DFT results

## Ta₂CN (Imm2)
GGA-PBE results
density: 14.32 g/cm³
mean distance to the nearest neighbour: 2.235 Å
lattice constant a: 3.004 Å
lattice constant b: 5.763 Å
lattice constant c: 5.195 Å
mean distance from the Ta site to its 6 nearest neighbours: 2.254 Å

## CsLaP2O7 (P4/mmm)
r²SCAN results
density of states within about 0.4 eV of the Fermi level: 0.043 states/eV per atom

## TcO₃ (Pm3̄m)
GGA-PBEsol results
bulk modulus: 231 GPa

## YLiOTe (P3m1)
GGA-PBEsol results
volume: 20.8 Å³ per atom

## GeSi₂O₆ (C222), biaxially strained by +1.5% in the (001) plane
GGA-PBE results
longest distance from Ge to its first shell of neighbours: 1.748 Å
strain normal to the (001) plane: -1.875 %

## PdTaNbS₆, 2D sheet, +2% in-plane biaxial strain
MACE-MPA-0 (machine-learned potential) results
energy relative to the unstrained cell: 10.80 meV/atom
mean in-plane stress, positive in tension: 2.507 N/m

## epsilon-FeSi (P2₁3)
GGA-PBE results
remark: without LO-TO splitting
highest zone-center phonon: 467 cm⁻¹
lab value: highest zone-centre phonon = 454 cm⁻¹ (cubic B20, single crystal, 4 K, far-infrared reflectivity)

## WReS₂Se₂ (P6̄m2), P = 2 GPa
PBE+D3(BJ) results
magnetic moment: 0.08 μB per atom

## CuPt-ordered InSb₀.₅As₀.₅, biaxially strained by +1.2% in the (0001) plane
GGA-PBE results
remark: doubtful
density of states within about 0.2 eV of the Fermi level: 0.035 states/eV per atom

## NbMoCo₆ (P6̄m2)
GGA-PBE results
remark: doubtful
spin polarisation near the Fermi level: -1.77 %

## Pt₂Ni₂SiGe₃ (Pm)
LDA results
formation energy: -0.44 eV per atom

## Mo2SSe3 (P3m1), +1.2% uniaxial strain along [0001]
PET-OMAD-S+D3(BJ) (machine-learned potential) results
energy relative to the unstrained cell: 0.679 meV/atom
uniaxial stress, positive in tension: 0.987 GPa